DFT results

Within PBE+U, MgGd2IrO6 [P21/c] is found to have a largest local spin magnetic moment μ_spin of 6.840 μ_B.
Within DFT-LDA, Ge2BiAsTe5 [P3m1] (ordering with P3m1 symmetry, 10% of pairs unlike) (remark: doubtful: it includes the strain energy of another functional's geometry) is found to have a total energy with respect to the P3m1 configuration with 20% unlike-atom pairs of 13.73 meV/atom.
HfMoN2 [P-3m1] was studied in PW91 (remark: doubtful: it includes the strain energy of another functional's geometry), where its enthalpy of formation equals -0.8 eV atom⁻¹.
Within r2SCAN meta-GGA, ZrTiN2O [Cc] (-1% (001) biaxial strain) is found to have a mh* (harmonic average over directions) of 1.561 m0.
Within LDA (VWN), PtPdSi2 [P2_1/m] is found to have a near-Fermi-level density of states (DOS, window half-width ≈ 0.2 eV) of 0.267 states/eV per atom.
orthorhombic LaLuO3 (uniaxially strained by +3% along [001]) was studied in MACE-MPA-0+D3(BJ) (machine-learned potential), where its volume equals 15 A^3/atom.
A sheet of W2SSe3 was studied in GGA-PBEsol (remark: doubtful), where its EA equals 3.7 eV.
Within GGA-PBEsol, Ti2PdZn [P4/mmm] (+2% (001) biaxial strain) is found to have a near-Fermi-level density of states (DOS, window half-width ≈ 0.2 eV) of 1.089 states/eV per atom, a mean carrier speed at the Fermi energy of 2.792 10⁵ m/s and an average of the two in-plane principal stresses (tension taken as positive) of 1.542 GPa.
MnB2 [P6/mmm] was studied in MACE-MPA-0 (machine-learned potential) (remark: not the ground state), where its volume equals 7 A^3/atom. Experiment gives it a volume of 7.92 Å³/atom (diffraction).
ordered Hf0.6Zr0.4Se2 [P-3m1] (+1% (0001) biaxial strain) was studied in PBE+D3(BJ) (remark: without LO-TO splitting), where its highest-frequency Γ mode without LO–TO splitting equals 257 1/cm.
InGaBi2 [P-4m2] was studied in WC (remark: doubtful), where its near-Fermi-level density of states (DOS, window half-width ≈ 0.2 eV) equals 0.119 states/eV per atom.
Within PET-OMat-S (machine-learned potential), Ta6C5 [C2/m] is found to have a volume of 12 A^3/atom.